Computed values

r²SCAN+rVV10 predicts that MoSeS (P-3m1) has an electrons per atom (filled shells, Mo 4d) of 5.2, a band centre from the valence band top (filled shells, Mo 4d) of -3.49 eV, an electrons per atom (filled shells, Se 4p) of 4.2, a band centre from the valence band top (filled shells, Se 4p) of -3.88 eV, an electrons per atom (filled shells, S 3p) of 4.3 and a band centre from the valence band top (filled shells, S 3p) of -3.92 eV.
r²SCAN+U predicts that KCuCrF6 (P2_1/c) has a volume of 13.4 Å³/atom. In the lab, it shows a volume of 13.50 Å³/atom (diffraction).
r²SCAN shifted to the HSE06 gap with spin–orbit coupling predicts that BiAuO2 (R-3m) has a refractive index at long wavelengths of 2.51, an electronic permittivity of 6.31, a refractive index at 589 nm of 2.72, a birefringence at long wavelengths of 0.176, a birefringence at 589 nm of 0.278 and an onset of direct absorption at 1 per μm of 2.60 eV.
r2SCAN meta-GGA predicts that Sr4RhPt (C2/c) has a states at the Fermi level of 0.44 per eV per atom.